Computed values

* Mo2TiSi3 (Amm2), -0.75% uniaxial strain along [010]: DFT-HSE06 (remark: without LO-TO splitting) highest Γ-point phonon frequency 409 cm-1
* CsAuF6 (R-3): r2SCAN+D3(BJ)-ATM (remark: without LO-TO splitting) highest Γ-point phonon frequency 625 cm-1; vs observed: highest zone-centre phonon = 640 cm⁻¹ (powder, infrared absorption)
* GaKBr₃ (#12): DFT-r2SCAN (remark: without LO-TO splitting) highest Γ-point phonon frequency 311 cm-1
* Si (#206), +1.5% biaxial strain parallel to (110), zero out-of-plane strain: SCC-DFTB (tight binding) (remark: without LO-TO splitting) highest Γ-point phonon frequency 453 cm-1; vs observed: unstrained Si (Fd-3m): highest zone-centre phonon = 520 cm⁻¹ (Raman scattering)
* V₂ZnO₆ (#38): SevenNet-l3i5+D3(BJ) (machine-learned potential) (remark: without LO-TO splitting) highest Γ-point phonon frequency 1019 cm-1; vs observed: V2ZnO6 (C2/m): highest zone-centre phonon = 914 cm⁻¹ (powder, Raman)
* wurtzite CdS (P63mc), +0.75% shear strain between [0001] and [1-100]: vdW-DF-cx (remark: without LO-TO splitting) highest Γ-point phonon frequency 295 cm-1; vs observed: CdS (F-43m): highest zone-centre phonon = 246 cm⁻¹ (film, 4.1 nm, 100 K, in situ resonant Raman)
* PdMo₈ (#139), at the lattice parameters of Nb₈Pd: DFT-PBEsol (remark: without LO-TO splitting) highest Γ-point phonon frequency 232 cm-1
* CuIr₂Hf (#123): MACE-MPA-0 (machine-learned potential) (remark: without LO-TO splitting) highest Γ-point phonon frequency 206 cm-1
* Al₂RhRu₂Ti (#65): PET-OMAD-S (machine-learned potential) (remark: without LO-TO splitting) highest Γ-point phonon frequency 342 cm-1
* orthorhombic RuB₂: PET-OMat-S (machine-learned potential) (remark: without LO-TO splitting) highest Γ-point phonon frequency 801 cm-1
* MoPt3 (Pmmn), +1.6% biaxial strain in the (100) plane: DFT-PBEsol (remark: without LO-TO splitting) highest Γ-point phonon frequency 203 cm-1
* CaZnSbH (R-3m): PET-MAD-S 1.6 (machine-learned potential) (remark: without LO-TO splitting) highest Γ-point phonon frequency 1285 cm-1
* MgPb₄Se₄Te (#44), at the lattice parameters of Hg₄MgSe₄Te: PET-OMat-S (machine-learned potential) (remark: without LO-TO splitting) highest Γ-point phonon frequency 386 cm-1
* SnNi₃N (#221), biaxial ε_∥ = -3%, (111) plane: DFT-PBEsol (remark: without LO-TO splitting) highest Γ-point phonon frequency 528 cm-1
* RuLa (#221): DFT-HSE06 (remark: without LO-TO splitting) highest Γ-point phonon frequency 118 cm-1
* Be₄HgSSe₄ (#160): DFT-PBEsol (remark: without LO-TO splitting) highest Γ-point phonon frequency 613 cm-1
* Cu₂Ni (#164), +2.25% [112̄0] uniaxial strain: DFT-PBEsol (remark: without LO-TO splitting) highest Γ-point phonon frequency 266 cm-1
* Cd2MgHg2ZnS6 (Cm), -3% biaxial strain in the (001) plane, other dimensions held: DFT-PBEsol (remark: without LO-TO splitting) highest Γ-point phonon frequency 391 cm-1
* In₂Pd₃W (#123): DFT-PBEsol (remark: without LO-TO splitting) highest Γ-point phonon frequency 181 cm-1
* BiAlO₃ (#12), biaxial ε_∥ = +1%, (001) plane: SevenNet-0 (machine-learned potential) (remark: without LO-TO splitting) highest Γ-point phonon frequency 603 cm-1
* Ag2Cu (I4/mcm): DFT-r2SCAN (remark: without LO-TO splitting) highest Γ-point phonon frequency 263 cm-1
* Pb2Zn3Se4Te (R3m): DFT-PBEsol (remark: without LO-TO splitting) highest Γ-point phonon frequency 210 cm-1
* Ni₂Co (#139), +1% biaxial strain parallel to (001), zero out-of-plane strain: SevenNet-0 (machine-learned potential) (remark: without LO-TO splitting) highest Γ-point phonon frequency 267 cm-1
* Pt₃Ru (#221): DFT (LDA) (remark: without LO-TO splitting) highest Γ-point phonon frequency 205 cm-1